Compound  Symmetry  System  Functional  Remark  Result  experimental value
trigonal TiSiC₂  P3m1, trigonal  -  LDA  -  length of lattice vector a 3.152 angstrom; lattice parameter c 15.78 angstrom; volumetric mass density 3.670 g/cm³; average nearest-neighbor distance ⟨d_NN⟩ 1.918 angstrom; shortest center-to-vertex distance in the Ti coordination polyhedron 1.958 angstrom; longest Ti–neighbour distance in the first coordination sphere 2.054 angstrom  -
rhombohedral GaTe  R3m, rhombohedral  -  GW (G0W0 from PBE)  -  calculated E_gap 1.0 eV  GaTe (C2/m): band gap = 1.69 eV
tetragonal BaCaW₂O₈  I4̄, tetragonal  at 15 GPa  r2SCAN  -  (V − V_0)/V_0 -14.02 %  -
1T-HfSe₂  P3̄m1, trigonal  +1.5% biaxial strain in the (0001) plane  HSE06  -  calculated lowest direct bandgap 2.020 eV  unstrained HfSe2 (1T, P-3m1): smallest direct gap = 2.02 eV (reflectivity)
tetragonal Cs₂AgBiBr₆  P4/mmm, tetragonal  P4/mmm order with 33% unlike pairs  PBEsol  -  energy difference ΔE with respect to the Fm3̄m ordered configuration 53.04 meV per atom  -
rhombohedral Ti₃NbN₄  R3̄m, rhombohedral  +3% biaxial strain in the (0001) plane  PBEsol  -  mean density of states in a window of roughly ±0.4 eV centred on E_F 0.443 states/eV per atom; strain energy per atom 27.24 meV per atom; mean in-plane stress σ_∥ (positive = tensile) 14.49 GPa  -
ThSi  P63/mmc  +1.5% uniaxial strain along [0001]  PBEsol  -  ⟨ε_⊥⟩ -0.224 %  -
trigonal Hg₃STe₂  P3m1, trigonal  -  PBE+D3  without LO-TO splitting  highest-frequency Γ mode without LO–TO splitting 235 cm-1  -
HfTi3Si4  Pmmm  at 5 GPa  r2SCAN  -  mean density of states in a window of roughly ±0.2 eV centred on E_F 0.462 states/eV per atom  -
trigonal HfZrVN₃  P3m1, trigonal  -  PBE+D3(BJ)  doubtful  heat of formation -1.5 eV per atom  -
monoclinic Hf₂Ti₂Si₃Ge  Pm, monoclinic  -  SevenNet-l3i5 (machine-learned potential)  -  bulk elastic modulus 136 GPa  -
InCu3O2  Pmma  -  PBEsol  doubtful: the average over energy may be far from the value at the Fermi level itself, and can even change the other way  mean density of states in a window of roughly ±0.4 eV centred on E_F 0.161 states/eV per atom  -
thortveitite-type Y₂Si₂O₇  -  -  GW (G0W0 from PBEsol)  -  calculated E_gap 6.9 eV  -
BaPbV2Se6  P-6m2  at 4 GPa  PBEsol  -  mean density of states in a window of roughly ±0.2 eV centred on E_F 0.816 states/eV per atom; degree of spin polarisation around E_F 73.20 %; maximum site-projected spin moment 0.843 μB  -
orthorhombic ZrTa₂TiSi₄  Pmm2, orthorhombic  -  PBE  -  mean atomic volume 16 A^3/atom  -
tetragonal CoNi  P4/mmm, tetragonal  +1.5% biaxial strain in the (001) plane, other dimensions held  LDA  -  mean density of states in a window of roughly ±0.2 eV centred on E_F 1.246 states/eV per atom; degree of spin polarisation around E_F -71.90 %; maximum site-projected spin moment 1.614 μB  unstrained CoNi (alloy, Fm-3m): ordered moment = 1.8 μB (for Co, neutron diffuse scattering)